First-principles data

formula & space group & lab value & method & result \\
\hline
AuGa2 & Fm-3m & volume = 18.57 Å³/atom (diffraction) & r²SCAN+D3 & cell volume per atom 18.6 Å³ per atom \\
LTB & I4$_1$cd, no. 110 & - & MS2 & bulk modulus K 42 GPa \\